Within r2SCANh, magnesium lanthanum titanium oxide (MgLa$_{2}$TiO$_{6}$) (No. 14) is found to have a theoretical widest gap near the Fermi level of 4.640 eV and a theoretical gap between filled and empty levels of 4.640 eV. Within r2SCAN+rVV10, a neutral Ti-on-Al antisite defect (Ti$_{\mathrm{Al}}$) in intermetallic Ti$_{3}$Pd$_{4}$Al (No. 51) (32-atom cell) is found to have a density of states within about 0.4 eV of the Fermi level of 0.789 states/eV per atom, a spin polarisation near the Fermi level of 22.66 %, a net spin moment of the cell of 11.17 μB and a largest spin moment on one atom of 1.000 μB. Within DFT (PBEsol), a neutral Ti-on-Nb antisite defect (Ti$_{\mathrm{Nb}}$) in intermetallic TiNbMo$_{6}$ (No. 38) (32-atom cell, from the pure elements) is found to have a defect formation energy of -0.11 eV. Within HSEsol, PrCu2Ge2 (I4/mmm, No. 139) is found to have a net moment of 0.41 μB per atom. Within HSE06+D3, ordered Hf$_{0.75}$Ti$_{0.25}$S$_{1.5}$Se$_{0.5}$ (No. 8) is found to have a theoretical smallest direct gap of 1.196 eV. Within r2SCAN meta-GGA, Au replacing Ir (Au$_{\mathrm{Ir}}$) in iridium germanide (IrGe$_{4}$) (No. 152) (1 in 6) is found to have a substitution energy of 1.90 eV. Within HSE06 hybrid DFT, S replacing O (S$_{\mathrm{O}}$) (site 1 of 3) in strontium niobium oxide (SrNb$_{2}$O$_{6}$) (No. 12) (1 in 18) is found to have a theoretical widest gap near the Fermi level of 3.913 eV and a theoretical gap between filled and empty levels of 3.913 eV. Experiment gives undoped SrNb2O6 (P21/c) a band gap of 4.18 eV (powder, UV-vis diffuse reflectance absorption edge). Zr$_{2}$CS MAX phase (11-20) (No. 194) (6.8 Å film) was studied in DFT (PBEsol), where its density of states within about 0.2 eV of the Fermi level equals 0.557 states/eV per atom.